Within DFT (PBEsol), the indium aluminum phosphide InAlP₂ (P4̄m2, #115) (+1.6% uniaxial strain along [001]) (remark: without LO-TO splitting) is found to have a highest optical phonon frequency at Γ of 409 cm⁻¹. Ru₂Pd₂GeSi (P6̄m2, #187) was studied in DFT (PBEsol) (remark: without LO-TO splitting), where its highest optical phonon frequency at Γ equals 320 cm⁻¹. MgPd intermetallic (Pm3̄m, #221) (on the lattice of MgAg) was studied in r2SCAN+rVV10 (remark: without LO-TO splitting), where its highest optical phonon frequency at Γ equals 190 cm⁻¹. Within DFT (PBEsol), the cadmium zinc oxide CdZnO₂ (R3m, #160) (remark: without LO-TO splitting) is found to have a highest optical phonon frequency at Γ of 540 cm⁻¹. In3GaSe4 (P3m1) (-1% uniaxial strain along [0001]) was studied in PBE+D3(BJ) (remark: without LO-TO splitting), where its highest optical phonon frequency at Γ equals 257 cm⁻¹. Within DFT (PBE), tungsten monocarbide (P6₃/mmc, #194) (remark: without LO-TO splitting) is found to have a highest optical phonon frequency at Γ of 692 cm⁻¹. In experiments on GaN (P63mc), the highest zone-centre phonon is 692 cm⁻¹ (300 K, inelastic x-ray scattering). wurtzite GaN (P63mc) was studied in PET-MAD-S 1.6 (machine-learned potential) (remark: without LO-TO splitting), where its highest optical phonon frequency at Γ equals 682 cm⁻¹. Within PET-OMat-S+D3(BJ) (machine-learned potential), the hafnium zirconium selenide HfZrSe₄ (C2/m, #12) (+1% biaxial strain in the (100) plane) (remark: without LO-TO splitting) is found to have a highest optical phonon frequency at Γ of 239 cm⁻¹. the indium aluminum antimonide InAlSb₂ (Pmn2₁, #31) (+0.75% biaxial strain in the (100) plane) was studied in DFT (PBEsol) (remark: without LO-TO splitting), where its highest optical phonon frequency at Γ equals 299 cm⁻¹. the titanium molybdenum nitride TiMoN₂ (P3̄m1, #164) was studied in PET-MAD-S 1.6 (machine-learned potential) (remark: without LO-TO splitting), where its highest optical phonon frequency at Γ equals 553 cm⁻¹. GaAl2BAs4 (P3m1) was studied in PET-MAD-S 1.6 (machine-learned potential) (remark: without LO-TO splitting), where its highest optical phonon frequency at Γ equals 619 cm⁻¹. As measured, unstrained BaZrO3 (cubic perovskite, Pm-3m) has a highest zone-centre phonon of 516 cm⁻¹ (single crystal, infrared reflectivity with Kramers-Kronig analysis). cubic barium zirconium oxide (+1.5% biaxial strain in the (001) plane) was studied in rigid-ion Morse (force field) (remark: without LO-TO splitting), where its highest optical phonon frequency at Γ equals 841 cm⁻¹. thorium monosilicide (P6₃/mmc, #194) (-3% uniaxial strain along [0001]) was studied in DFT (PBEsol) (remark: without LO-TO splitting), where its highest optical phonon frequency at Γ equals 279 cm⁻¹. In experiments on CdS (F-43m), the highest zone-centre phonon is 246 cm⁻¹ (film, 4.1 nm, 100 K, in situ resonant Raman). zincblende cadmium monosulfide was studied in BLYP (remark: without LO-TO splitting), where its highest optical phonon frequency at Γ equals 202 cm⁻¹. NbSc₂SbO₈ (Cm, #8) was studied in DFT (PBEsol) (remark: without LO-TO splitting), where its highest optical phonon frequency at Γ equals 854 cm⁻¹. the strontium barium zirconium oxide SrBaZr₂O₆ (Fm3̄m, #225) was studied in rigid-ion Morse (force field) (remark: without LO-TO splitting), where its highest optical phonon frequency at Γ equals 954 cm⁻¹.